## GeTaSi2C3Sn (Cm)
LDA results
remark: doubtful: it includes the strain energy of another functional's geometry
enthalpy of formation: 0.40 eV/atom

## Cu2Te2S (C2/m)
optB86b-vdW results
remark: doubtful: it includes the strain energy of another functional's geometry
enthalpy of formation: -0.05 eV/atom

## Nb2Ag (Fmmm), on the lattice of Nb2Cu
r²SCAN results
near-Fermi-level density of states (DOS, window half-width ≈ 0.2 eV): 0.605 states/eV per atom
⟨vF⟩: 5.416 10⁵ m/s

## ramsdellite TiO2 (Pnma), -1.2% biaxial strain in the (100) plane
r²SCAN results
static dielectric constant ε0: 47.0
experiment: unstrained TiO2 (phase not stated): static permittivity 96 (ceramic, at 6 GHz, ±5%)

## Nb2MgO6 (P21/c)
r²SCAN results
cell volume per atom: 12.0 Å3/atom
experiment: Nb2MgO6 (Pbcn): volume 11.31 Å³/atom (diffraction)

## IrNiCu4 (P4/mmm)
SCAN+rVV10 results
cell volume per atom: 11.5 Å3/atom

## ordered KRbS0.5Se0.5 (P4mm)
HSE06+BSE results
median ħω of optical transitions: 4.374 eV

## AgAuCu3 (C2/c)
r²SCAN results
enthalpy of formation: 0.04 eV/atom